Calculated properties

Compound	Space group	Method	Remark	Result	measured
Mn3Ni3Ge2	R-3m	SevenNet-l3i5 (machine-learned potential)	-	Voigt–Reuss–Hill shear modulus 36.17 GPa; VRH-averaged elastic modulus E 100.7 GPa; elastic stiffness constant C11 279.3 GPa; elastic stiffness constant C12 115.2 GPa; elastic stiffness constant C13 86.18 GPa; elastic stiffness constant C33 270.9 GPa	-
IrNi3GeSi3	Pm, no. 6	MACE-MPA-0 (machine-learned potential)	-	Voigt–Reuss–Hill shear modulus 73.07 GPa; VRH-averaged elastic modulus E 190.6 GPa	-
Hf2Zr2C3N	R-3m, no. 166	PET-OMat-S (machine-learned potential)	-	Voigt–Reuss–Hill shear modulus 164.6 GPa; VRH-averaged elastic modulus E 398.9 GPa; elastic stiffness constant C11 447.9 GPa; elastic stiffness constant C12 118.4 GPa; elastic stiffness constant C13 127.2 GPa; elastic stiffness constant C33 432.8 GPa	-
ZrTaMoSi6	P2, no. 3	PET-OMAD-S (machine-learned potential)	-	Voigt–Reuss–Hill shear modulus 113.2 GPa; VRH-averaged elastic modulus E 276.1 GPa; Poisson's ratio ν_H in the Hill approximation 0.219; longitudinal wave velocity of the polycrystalline aggregate 6.795 km s⁻¹; polycrystalline shear wave velocity 4.074 km s⁻¹; Debye temperature (elastic) 550.1 K	-
Pd6GeSi2	P-6, no. 174	PET-MAD-S 1.6 (machine-learned potential)	-	Voigt–Reuss–Hill shear modulus 41.57 GPa; VRH-averaged elastic modulus E 115.0 GPa; elastic stiffness constant C11 224.1 GPa; elastic stiffness constant C12 147.2 GPa; elastic stiffness constant C13 150.0 GPa; elastic stiffness constant C33 165.8 GPa	-
PtPdGe	I-4m2, no. 119	PET-OMat-S (machine-learned potential)	-	Voigt–Reuss–Hill shear modulus 38.89 GPa; VRH-averaged elastic modulus E 107.7 GPa; elastic stiffness constant C11 194.7 GPa; elastic stiffness constant C12 148.8 GPa; elastic stiffness constant C13 136.1 GPa; elastic stiffness constant C33 172.2 GPa	-
CdSnAs2	P-4m2	r2SCAN+D3(BJ)	-	Voigt–Reuss–Hill shear modulus 24.91 GPa; VRH-averaged elastic modulus E 65.47 GPa; energy relative to the I-42d phase 25.57 meV atom⁻¹; Poisson's ratio ν_H in the Hill approximation 0.314; longitudinal wave velocity of the polycrystalline aggregate 4.027 km s⁻¹; polycrystalline shear wave velocity 2.096 km s⁻¹	CdSnAs2 (I-42d): Young's modulus = 75 GPa, transverse speed of sound = 2.06 km/s
Pt4PbBi2Sb	Pmm2, no. 25	SevenNet-l3i5 (machine-learned potential)	-	Voigt–Reuss–Hill shear modulus 25.90 GPa; VRH-averaged elastic modulus E 71.52 GPa	-
ordered Ge0.875Sn0.125	Pmn2_1, no. 31	r2SCAN	-	Voigt–Reuss–Hill shear modulus 45.37 GPa; VRH-averaged elastic modulus E 110.1 GPa; Poisson's ratio ν_H in the Hill approximation 0.214; H_V (empirical estimate) 6.850 GPa; longitudinal wave velocity of the polycrystalline aggregate 4.826 km s⁻¹; polycrystalline shear wave velocity 2.912 km s⁻¹	-
ordered InSb0.75P0.25	P-43m, no. 215	PET-OMAD-S (machine-learned potential)	-	Voigt–Reuss–Hill shear modulus 19.75 GPa; VRH-averaged elastic modulus E 52.00 GPa; elastic stiffness constant C11 64.44 GPa; elastic stiffness constant C12 38.53 GPa; elastic stiffness constant C44 26.21 GPa	-
ordered Hf0.625Ti0.375N	C2/m, no. 12	MACE-MPA-0 (machine-learned potential)	-	Voigt–Reuss–Hill shear modulus 134.9 GPa; VRH-averaged elastic modulus E 345.4 GPa; Poisson's ratio ν_H in the Hill approximation 0.280; longitudinal wave velocity of the polycrystalline aggregate 6.380 km s⁻¹; polycrystalline shear wave velocity 3.525 km s⁻¹; Debye temperature (elastic) 526.2 K	-
Zr4CN	P2/c, no. 13	SevenNet-0 (machine-learned potential)	-	Voigt–Reuss–Hill shear modulus 49.07 GPa; VRH-averaged elastic modulus E 133.2 GPa	-
HfZrTi2Si8	Cm, no. 8	PET-OMAD-S (machine-learned potential)	-	Voigt–Reuss–Hill shear modulus 94.72 GPa; VRH-averaged elastic modulus E 229.0 GPa	-
Sc2O3	P-3m1	PBEsol	-	Voigt–Reuss–Hill shear modulus 39.85 GPa; VRH-averaged elastic modulus E 111.4 GPa; elastic stiffness constant C11 298.5 GPa; elastic stiffness constant C12 172.9 GPa; elastic stiffness constant C13 129.4 GPa	Sc2O3 (Ia-3): shear modulus = 90.5 GPa (on a polycrystal), Young's modulus = 241.24 GPa (ceramic, transparent, low porosity)
In2PAs	P3m1	r2SCAN	-	Voigt–Reuss–Hill shear modulus 30.98 GPa; VRH-averaged elastic modulus E 79.75 GPa; elastic stiffness constant C11 107.2 GPa; elastic stiffness constant C12 45.33 GPa; elastic stiffness constant C13 33.04 GPa	-
wurtzite InN	P6_3mc, no. 186	PBE+D3(BJ)	doubtful	Voigt–Reuss–Hill shear modulus 52.35 GPa; VRH-averaged elastic modulus E 138.6 GPa; elastic stiffness constant C11 207.6 GPa; elastic stiffness constant C12 103.6 GPa; elastic stiffness constant C13 84.35 GPa; elastic stiffness constant C33 217.1 GPa	C12 = 104 GPa (298 K); InN (P63mc): C11 = 225 GPa (film, grazing-incidence inelastic x-ray scattering), C13 = 108 GPa (film, grazing-incidence inelastic x-ray scattering), C33 = 265 GPa (film, grazing-incidence inelastic x-ray scattering)
ordered ZnSe0.25S0.75	P-43m, no. 215	Stillinger-Weber (force field)	-	Voigt–Reuss–Hill shear modulus 31.70 GPa; VRH-averaged elastic modulus E 83.96 GPa; elastic stiffness constant C11 113.5 GPa; elastic stiffness constant C12 62.85 GPa; elastic stiffness constant C44 36.80 GPa; Poisson's ratio ν_H in the Hill approximation 0.325	-
WMoIr2O8	Pmmm, no. 47	MACE-MPA-0 (machine-learned potential)	doubtful: it relaxed to a cell whose proportions differ from the given one's by over 8%	Voigt–Reuss–Hill shear modulus 77.31 GPa; VRH-averaged elastic modulus E 208.1 GPa	-
GaAlPSb	R3m, no. 160	PET-OMat-S (machine-learned potential)	-	Voigt–Reuss–Hill shear modulus 32.35 GPa; VRH-averaged elastic modulus E 81.78 GPa; elastic stiffness constant C11 102.1 GPa; elastic stiffness constant C12 35.15 GPa; elastic stiffness constant C13 31.78 GPa; elastic stiffness constant C33 118.9 GPa	-
diamond-cubic Ge	Fd-3m, no. 227	PBEsol	-	Voigt–Reuss–Hill shear modulus 46.38 GPa; VRH-averaged elastic modulus E 113.8 GPa; elastic stiffness constant C11 111.3 GPa; elastic stiffness constant C44 60.25 GPa; Poisson's ratio ν_H in the Hill approximation 0.227; H_V (empirical estimate) 7.004 GPa	shear modulus = 52 GPa (diamond cubic, 300 K, square root of c44(c11-c12)/2 from single-crystal constants), Young's modulus = 141 GPa (single crystal), C11 = 129 GPa (single crystal, 300 K), C44 = 67.1 GPa (diamond structure), Poisson's ratio = 0.278 (close to -s12/s11, cube-axis value), microindentation hardness = 7.644 GPa
Pd2Au3Cu2Si3	P2/m	PET-OMat-S (machine-learned potential)	-	Voigt–Reuss–Hill shear modulus 35.05 GPa; VRH-averaged elastic modulus E 96.36 GPa	-
Ta2Ru2IrCo3	C2/m, no. 12	MACE-MPA-0 (machine-learned potential)	-	Voigt–Reuss–Hill shear modulus 118.3 GPa; VRH-averaged elastic modulus E 308.9 GPa	-
HfZrMo2N4	Pmm2, no. 25	SevenNet-0 (machine-learned potential)	-	Voigt–Reuss–Hill shear modulus 90.52 GPa; VRH-averaged elastic modulus E 246.8 GPa; Poisson's ratio ν_H in the Hill approximation 0.363; longitudinal wave velocity of the polycrystalline aggregate 6.599 km s⁻¹; polycrystalline shear wave velocity 3.058 km s⁻¹; Debye temperature (elastic) 459.7 K	-
w-AlN	-	r2SCAN	-	Voigt–Reuss–Hill shear modulus 134.0 GPa; VRH-averaged elastic modulus E 332.2 GPa; elastic stiffness constant C11 412.4 GPa; elastic stiffness constant C12 139.8 GPa; elastic stiffness constant C13 105.8 GPa	shear modulus = 126 GPa (ceramic, hot-pressed), Young's modulus = 330 GPa (commercial ceramic), C11 = 411 GPa (wurtzite, single crystal, Brillouin scattering), C12 = 148.5 GPa (single crystal, 300 K), C13 = 100 GPa (wurtzite, 300 K)